First-principles data

crystal & space group & experimental value & method & volume [Å³/atom] \\
\hline
C₁₀H₈Br₂CdN₂ & C2/c & volume 12.56 Å³/atom (294 K, diffraction) & r2SCAN+rVV10 & 12.1 \\
Ir₂Al₉ & P2₁/c & volume 16.23 Å³/atom (diffraction) & r2SCAN meta-GGA & 16.1 \\
Cs₂Tl₂MgBr₆ & C2/m & - & r2SCAN+rVV10 & 37.5 \\
Hf₂Zr₂Ti₃ & C2/m & - & r2SCAN meta-GGA & 20.4 \\
Ag₃ClF₂ & Pmmn & - & r2SCAN meta-GGA & 16.6 \\
RhIrO₄ & Cmmm & - & r2SCAN meta-GGA & 10.5 \\
Ba2TmO3Cl & P4/nmm & - & r2SCAN meta-GGA & 20.0 \\
Cs₂Hg₂NpSe₅ & P2/c & - & r2SCAN+rVV10 & 32.9 \\
KCu₂Sc₃Se₆ & C2/m & - & r2SCAN meta-GGA & 23.9 \\
Fr₄AgBr₃ & Cmmm & - & r2SCAN+rVV10 & 50.8 \\
AuZn₆Ga₂ & Immm & - & r2SCAN meta-GGA & 17.5 \\
Ca2CoGa6 & P-3m1 & - & r2SCAN meta-GGA & 18.2 \\